We ran DFT (PBEsol) on YScB₄ in P6/mmm (remark: without LO-TO splitting) and found that its highest Γ-point phonon frequency is 725 cm⁻¹. When KBa₂BiO₅ in Immm is calculated with MACE-MPA-0 (machine-learned potential) (remark: without LO-TO splitting), the highest Γ-point phonon frequency is 545 cm⁻¹. We ran DFT (PBEsol) on CrCoNi₂ in P4/mmm (on the lattice of CrCoPt2) (remark: doubtful; without LO-TO splitting) and found that its highest Γ-point phonon frequency is 171 cm⁻¹. We ran DFT (PBEsol) on WAlO4 in C2/m (-0.5% biaxial strain in the (010) plane) (remark: without LO-TO splitting) and found that its highest Γ-point phonon frequency is 885 cm⁻¹. We ran SevenNet-l3i5 (machine-learned potential) on SrCaOTe in P6₃mc (remark: without LO-TO splitting) and found that its highest Γ-point phonon frequency is 547 cm⁻¹. When InAuSb2 in P-4m2 is calculated with PET-OMat-S (machine-learned potential) (remark: doubtful: it relaxed to a cell whose proportions differ from the given one's by over 8%; without LO-TO splitting), the highest Γ-point phonon frequency is 160 cm⁻¹. When α-Ta2C in P-3m1 (+0.8% biaxial strain in the (11-20) plane) is calculated with DFT (r2SCAN) (remark: without LO-TO splitting), the highest Γ-point phonon frequency is 655 cm⁻¹. We ran EAM (force field) on L21 TiCu₂Al (+1.6% biaxial strain in the (001) plane) (remark: without LO-TO splitting) and found that its highest Γ-point phonon frequency is 259 cm⁻¹. When Ba₃Mn₂O₅ in Immm (on the lattice of Ba3Cu2O5) is calculated with CHGNet 0.3.0 (machine-learned potential) (remark: without LO-TO splitting), the highest Γ-point phonon frequency is 456 cm⁻¹. When Ag2HgGeS2Te2 in Fmm2 is calculated with PET-OMAD-S (machine-learned potential) (remark: without LO-TO splitting), the highest Γ-point phonon frequency is 323 cm⁻¹. We ran DFT (PBEsol) on Sr₂Li₂HfSe₅ in C2/m (-0.5% biaxial strain in the (001) plane) (remark: without LO-TO splitting) and found that its highest Γ-point phonon frequency is 422 cm⁻¹. We ran DFT (PBEsol) on fluorite-type SrCl2 in Fm-3m (-3% biaxial strain in the (001) plane) (remark: without LO-TO splitting) and found that its highest Γ-point phonon frequency is 203 cm⁻¹. We ran MACE-MPA-0 (machine-learned potential) on MnSiO₃ in R3̄ (remark: without LO-TO splitting) and found that its highest Γ-point phonon frequency is 738 cm⁻¹. When unstrained Si (4-layer polytype, P63/mmc) is measured, the highest zone-centre phonon is 516 cm⁻¹ (powder, Raman at room temperature). When hexagonal diamond Si in P6₃/mmc (+1.5% biaxial strain in the (0001) plane) is calculated with DFT (r2SCAN) (remark: without LO-TO splitting), the highest Γ-point phonon frequency is 507 cm⁻¹. When LiAg₂Si in Fm3̄m (on the lattice of LiCu2Si) is calculated with DFT (r2SCAN) (remark: without LO-TO splitting), the highest Γ-point phonon frequency is 505 cm⁻¹. When N2 (Pa-3) at ambient pressure is measured, the highest zone-centre phonon is 2328 cm⁻¹ (Raman). When N in P-1 (at 2 GPa) is calculated with r²SCAN+D3(BJ) (remark: doubtful: the differences between the cells may be largely numerical noise or rounding; without LO-TO splitting), the highest Γ-point phonon frequency is 2419 cm⁻¹. When RbScIn₂Cl₆ in R3 is calculated with DFT (PBEsol) (remark: without LO-TO splitting), the highest Γ-point phonon frequency is 272 cm⁻¹. When CoAg₃Zn₄ in P4/mmm is calculated with SevenNet-l3i5 (machine-learned potential) (remark: without LO-TO splitting), the highest Γ-point phonon frequency is 236 cm⁻¹. We ran DFT (PBEsol) on BaCdCO₃F₂ in P6₃/m (remark: without LO-TO splitting) and found that its highest Γ-point phonon frequency is 1440 cm⁻¹. We ran DFT (PBEsol) on Ruddlesden-Popper Sr3Fe2O6 in I4/mmm (remark: not the ground state; without LO-TO splitting) and found that its highest Γ-point phonon frequency is 561 cm⁻¹. We ran DFT (r2SCAN) on zinc-blende BeS (remark: without LO-TO splitting) and found that its highest Γ-point phonon frequency is 556 cm⁻¹. We ran DFT (PBEsol) on La2Rh3Pt in R-3m (remark: without LO-TO splitting) and found that its highest Γ-point phonon frequency is 241 cm⁻¹. We ran PET-OMat-S (machine-learned potential) on Mg₂ZnSe₂Te in I4̄m2 (on the lattice of Cd2ZnSe2Te) (remark: without LO-TO splitting) and found that its highest Γ-point phonon frequency is 291 cm⁻¹. We ran HSE12s on MgNi₂Al in P4/mmm (+1.5% uniaxial strain along [110]) (remark: without LO-TO splitting) and found that its highest Γ-point phonon frequency is 321 cm⁻¹.